Calculated properties

At the HISS level, a (100)-cut slab of BaRh2GeP (about 8 Å thick, with Ru for the outermost Rh) shows a computed bandgap energy of 0.00 eV.

At the HSEsol level, the (11-20) surface of Cd5STe4 [R3m] (9.0 Å film) shows a computed bandgap energy of 2.11 eV.

According to HSE06, tetragonal SrCaAg [No. 107] has a computed bandgap energy of 0.00 eV.

According to r²SCAN+rVV10, the (110) surface of Ti2RuNiSb2 [I-42d] (6.3 Å film) (remark: doubtful: the gap is so narrow that the bands may be crossed or inverted) has a computed bandgap energy of 0.04 eV.

According to HSE06, a (110) slab of tetragonal ordered NbW0.8Mo0.2 [No. 123] (4.5 Å film) has a computed bandgap energy of 0.00 eV.

At the PBEsol level, a (001) slab of orthorhombic Ir6NiGa5 [No. 71] (12.7 Å film) shows a computed bandgap energy of 0.00 eV.

According to HSE03, the (010) surface of Cd2ZnSeTe2 [Cm] (6.6 Å film) has a computed bandgap energy of 2.21 eV.

At the HSE06 level, a (001) slab of monoclinic Co2Ag2Cu [No. 12] (11.0 Å film) shows a computed bandgap energy of 0.00 eV.

According to LDA, the (10-10) surface of MgNi [P63/mmc] (8.6 Å film) has a computed bandgap energy of 0.00 eV.

According to BEEF-vdW, a (001) slab of orthorhombic Ti2NbSi6 [No. 21] (6.6 Å film) has a computed bandgap energy of 0.00 eV.

At the r2SCAN level, a (001) slab of orthorhombic YZn2Ge2 [No. 63] (7.9 Å film) shows a computed bandgap energy of 0.00 eV.

According to HSE06, a (001) slab of tetragonal Hf2NbC3 [No. 139] (13.6 Å film) has a computed bandgap energy of 0.00 eV.

At the HSE06 level, a (100) slab of orthorhombic Hf2IrSi2 [No. 71] (5.6 Å film) shows a computed bandgap energy of 0.00 eV.

According to HSE06, a (100) slab of orthorhombic Sc2NiIn2Sn4 [No. 65] (6.3 Å film) has a computed bandgap energy of 0.00 eV.

At the HSE06 level, a (110)-cut slab of CaLaZnIn (about 8 Å thick, with Sr for the outermost Ca) shows a computed bandgap energy of 0.00 eV.

According to HISS+SOC, a (010) slab of orthorhombic Na4TlI5 [No. 71] (13.2 Å film) (remark: doubtful: the step to a band edge, which was taken from another method's bands, may not hold here) has a computed bandgap energy of 3.87 eV.

According to HSEsol+SOC, tetragonal NaBGeO4 [No. 82] has a computed bandgap energy of 6.44 eV.

According to HSE12, Ag3Cu2 [P4/nmm] has a computed bandgap energy of 0.00 eV.

At the HSE06 level, a (010) slab of orthorhombic Zn3STe2 [No. 44] (12.4 Å film) shows a computed bandgap energy of 2.31 eV.

At the LDA level, a (010) slab of monoclinic Ti2V3Si4 [No. 14] (6.4 Å film) shows a computed bandgap energy of 0.00 eV.

At the HSE06 level, a (100) slab of tetragonal YZnSbO [No. 129] (6.1 Å film) shows a computed bandgap energy of 0.00 eV.

At the HSE06 level, tetragonal HfTa2N [No. 129] shows a computed bandgap energy of 0.00 eV.

At the LDA level, the (110) surface of Al2O3 [C2/c] (9.3 Å film) shows a computed bandgap energy of 3.71 eV. In the lab, bulk Al2O3 (R-3c) shows a band gap of 8.8 eV.

According to optPBE-vdW, tetragonal NpCuPO [No. 129] has a computed bandgap energy of 0.00 eV.